Crystal	Symmetry	Case	measured	Method	Remark	Result
Sc6InS4	P21/m	Sc(i)^{0} defect, supercell of 44 atoms	-	DFT-PBEsol	-	near-Fermi-level density of states (DOS, window half-width ≈ 0.4 eV) 0.592 states/eV per atom
IrPdCuGa(110)	F-43m	4.2 Å slab	-	r²SCAN+SOC	-	workfunction 4.92 eV
Hf3Zr2C4N	R-3m	Va(C)^{0} defect (next to 6 Hf), supercell of 30 atoms	-	DFT-PBEsol	doubtful: it relaxed to a cell whose proportions differ from the given one's by over 8%	near-Fermi-level density of states (DOS, window half-width ≈ 0.4 eV) 0.212 states/eV per atom
ZrTa2MoC3	Cm	-	-	DFT-r2SCAN	-	unit cell dimension a 5.425 Å; lattice parameter b 3.133 Å; c 10.46 Å; ρ 11.10 g/cc; ⟨dNN⟩ 2.199 Å; mean interatomic distance between zirconium and its 6 nearest neighbouring atoms 2.307 Å
O3-LiTiS2	-	-	-	r²SCAN-L	-	near-Fermi-level density of states (DOS, window half-width ≈ 0.4 eV) 0.579 states/eV per atom
Ba6S5Te	C2/m	Bi substituting for Te, 1 in 4	-	SOGGA11-X	doubtful: differences from other cells or methods may come from unequal k-meshes, smearings or other settings	largest single-site spin moment (m_max) 0.380 μB
SrNb2O6	P-31m	-	-	vdW-DF3-opt1	-	frequency of the highest optical mode at Γ in the computed cell 726.7 1/cm
Ca3SiO	Imma	Ir substituting for Ca (10-fold site), 1 in 18	-	DFT (LDA)	-	calculated HOMO-LUMO gap 0.000 eV
TaCu	-	(101) film, about 10 Å thick ({221} on the underlying cubic axes), with Ag for the outermost Cu	-	DFT-PBEsol	-	⟨dNN⟩ 2.612 Å; vertical height h between the lowest and highest atoms 9.943 Å; substituent–host nearest-neighbor distance in the film 2.614 Å
CrPO5	-	N(P) defect in a sheet, on 1 of 4 sublattice sites	-	r²SCAN+rVV10	-	net spin magnetisation per cell 4 μB; largest single-site spin moment (m_max) 0.865 μB
ordered OsOBr0.5Cl1.5	C2	-	-	r²SCAN+D3(BJ)	-	atomic volume 19.1 Å3/atom
2H-WS2	-	-	band gap 1.35 eV (2H)	DFT (LDA)	-	calculated maximum bandgap in the neighbourhood of the Fermi energy 0.938 eV; calculated HOMO-LUMO gap 0.938 eV